rhombohedral AgAlS2 (silver aluminum disulfide) [R-3m]
functional: hybrid DFT (HSE06)
computed band gap: 2.62 eV
expt.: AgAlS2 (I-42d): band gap = 3.19 eV (single crystal, 300 K, thermoreflectance)

orthorhombic SnSi2 [Imma], -0.75% (001) biaxial strain
functional: GFN1-xTB (tight binding)
volume: 24.5 Å³/atom

orthorhombic In2RhY [Cmcm], +1.6% (100) biaxial strain
functional: hybrid DFT (HSE06)
volume: 21.8 Å³/atom

trigonal PbSrTeO6 [P312]
functional: PET-OMAD-S (machine-learned potential)
elastic constant C44: 34.98 GPa
Poisson's ratio (Hill average): 0.301
longitudinal speed of sound in a polycrystal: 4.618 km/s
transverse speed of sound in a polycrystal: 2.465 km/s
elastic Debye temperature: 328.5 K

BaCaAg4S4 [C2/m]
functional: SevenNet-l3i5 (machine-learned potential)
bulk modulus: 53 GPa

CaGa2O4 [Fd-3m]
functional: DFT (PBEsol)
hole mass (harmonic mean over directions): 3.450 m_e
shear modulus (Hill average): 41.14 GPa
Young's modulus (Hill average): 113.5 GPa
elastic constant C11: 179.0 GPa
elastic constant C12: 147.0 GPa

trigonal GeSi2C2Sn [P3m1]
functional: DFT-LDA
bulk modulus: 130 GPa

tetragonal AlAg6Mg [P4/mmm]
functional: PET-MAD-S 1.6 (machine-learned potential)
shear modulus (Hill average): 22.96 GPa
Young's modulus (Hill average): 62.74 GPa
elastic constant C11: 129.8 GPa
elastic constant C12: 38.32 GPa
elastic constant C13: 69.05 GPa
elastic constant C33: 91.87 GPa

BaCaCdSb2 [Cmc21]
functional: SevenNet-0 (machine-learned potential)
bulk modulus: 30 GPa

trigonal CuCoHf2Ge2 [P3m1]
functional: DFT (PBEsol)
volume: 15.4 Å³/atom

alpha-mercuric sulfide
functional: PBEsol on HSE06 bands+SOC
electron mobility at 300 K (mean over directions): 46.80 cm²/(V s)
electron mobility at 300 K (in the basal plane): 38.87 cm²/(V s)
electron mobility at 300 K (along c): 62.67 cm²/(V s)
electron mobility at 300 K (in the strained plane, on average): 50.77 cm²/(V s)
electron mobility at 300 K (normal to the strained plane): 38.87 cm²/(V s)
expt.: electron mobility = 45 cm²/(V s) (cinnabar (α, hexagonal)), electron mobility = 10 cm²/(V s) (cinnabar, single crystal, in the basal plane), electron mobility = 30 cm²/(V s) (α, along c)

wolframite-type nickel(II) tungstate
functional: r2SCAN+SOC
remark: not the ground state
largest spin moment on one atom: 1.678 μB
largest orbital moment on one atom, in size: 0.089 μB
expt.: ordered moment = 2.25 μB (for Ni, by neutron diffraction, on a single crystal)

tetragonal Rb2PBr5 [I4mm]
functional: DFT (PBEsol)
lowest optical phonon at the zone centre (negative if imaginary): 25.04 cm⁻¹
mean electronic relative permittivity: 3.667
long-wavelength refractive index (mean over directions): 1.915
birefringence (extraordinary less ordinary index): -0.233

cubic OsGe [P213]
functional: PET-MAD-S 1.6 (machine-learned potential)
volume: 14.8 Å³/atom

cubic ZnMg3O4 [Pm-3m], -1.5% strain applied along the [111] axis
functional: DFT (r2SCAN)
lattice constant a: 4.206 Å
density: 4.517 g/cm³
mean distance to the nearest neighbour: 2.103 Å
shortest distance from Zn to its first shell of neighbours: 2.103 Å
longest distance from Zn to its first shell of neighbours: 2.103 Å
mean transverse strain: 0.292 %

orthorhombic Zn3Rh6NbHf2 [Immm], ε = -2.25% along [010], all other strain components zero
functional: MACE-MPA-0 (machine-learned potential)
energy relative to the unstrained cell: 5.359 meV/atom
uniaxial stress, positive in tension: -5.275 GPa